rhombohedral Ni₂MnTeO₆ (R3, No. 146) was studied in r²SCAN+U, where its crystal density equals 6.06 g cm⁻³ and its energy relative to competing phases equals 17 meV atom⁻¹. monoclinic NiVF₈ (P2/c, No. 13) was studied in r²SCAN+U, where its crystal density equals 3.47 g cm⁻³ and its energy relative to competing phases equals 29 meV atom⁻¹. monoclinic BaZrB₂O₆ (C2, No. 5) was studied in hybrid DFT (HSE06), where its calculated bandgap equals 4.37 eV. Within DFT (PBE), orthorhombic SmVO₃ (Pnma, No. 62) is found to have a formation energy of -2.87 eV/atom. Sr3MnFe2O8 (P4/mmm) was studied in DFT (r2SCAN), where its cell volume per atom equals 12.2 Å³ per atom. trigonal LaSbSiO₆ (P312, No. 149) was studied in QSGW, where its lowest direct quasiparticle bandgap at the QSGW level equals 8.02 eV. ZrMnGe (Pnma) was studied in DFT (PBE), where its highest magnetic moment on any atom equals 2.67 Bohr magnetons, its magnetization equals 0.00 T, its magnitude of the spin polarization at the Fermi level equals 0.0 % and its energy of the lowest non-ferromagnetic order relative to the ferromagnetic state equals -65 meV per magnetic atom. Within hybrid DFT (HSE06), trigonal Ir₃SBr₇ (P3m1, No. 156) is found to have a calculated direct gap Eg^dir of 2.34 eV. Within r²SCAN+U+rVV10, orthorhombic LiV₂Cl₅ (C222₁, No. 20) is found to have a cell volume per atom of 20.4 Å³ per atom. orthorhombic Rb₂LiP (Cmcm, No. 63) was studied in HSEsol, where its formation energy equals -0.39 eV/atom. Within hybrid DFT (HSE06), orthorhombic Ca₂BiF₇ (Fmm2, No. 42) is found to have a cell volume per atom of 13.7 Å³ per atom. orthorhombic Ba₂CoMnO₆ (Pmma, No. 51) was studied in r²SCAN+U, where its cell volume per atom equals 13.5 Å³ per atom. orthorhombic YHf₂CuGa₂ (Cmcm, No. 63) was studied in DFT (r2SCAN), where its cell volume per atom equals 19.6 Å³ per atom. Within r²SCAN+rVV10, TiOsP (P-62m) is found to have a cell volume per atom of 13.7 Å³ per atom. Within DFT (r2SCAN), orthorhombic Ta₂BC (Pmmn, No. 59) is found to have a crystal density of 14.25 g cm⁻³, an atomization energy per atom of 8.21 eV/atom and an electronic density of states at the Fermi level N(EF) of 0.20 per eV per atom. Lu2Sn2O7 (Fd-3m) was studied in an optimally tuned hybrid (PBE-based), where its tuned short-range Fock exchange fraction α equals 26.3 % and its spatial spread of the Wannier orbital on which the hybrid functional is tuned equals 1.02 Å². cubic KIrCd₃ (Pm3̄m, No. 221) was studied in DFT (PBE), where its formation energy equals -0.03 eV/atom. Within DFT (PBE), hexagonal LaZnGa (P6₃mc, No. 186) is found to have a crystal density of 6.47 g cm⁻³, an energy relative to competing phases of -21 meV atom⁻¹, an atomization energy per atom of 3.21 eV/atom and an electronic density of states at the Fermi level N(EF) of 0.12 per eV per atom. Within PBE0, K2NiF4-type potassium tetrafluorozincate is found to have a cell volume per atom of 15.6 Å³ per atom. Experimentally, K2ZnF4 (I4/mmm) has a volume of 15.42 Å³/atom (diffraction). Within DFT (r2SCAN), tetragonal KNi₄As₃ (P4/mmm, No. 123) is found to have a formation energy of -0.36 eV/atom. orthorhombic MnNiAs (Pnma, No. 62) was studied in DFT (r2SCAN), where its highest magnetic moment on any atom equals 3.92 Bohr magnetons, its magnetization equals 1.12 T, its magnitude of the spin polarization at the Fermi level equals 78 % and its energy of the lowest non-ferromagnetic order relative to the ferromagnetic state equals 8.6 meV per magnetic atom. monoclinic Ca₂FeTcO₆ (P2₁/c, No. 14) was studied in DFT (r2SCAN), where its net spin moment equals 0.30 μB/atom. Within derived from the RPA on formation and cohesion (on PBEsol's orbitals), L21 MgNi₂Sn is found to have an E_form(RPA) normalised by the number of Mg atoms of -1.23 eV. Within DFT (r2SCAN), orthorhombic ZrNbAs (Pnma, No. 62) is found to have a cell volume per atom of 18.3 Å³ per atom.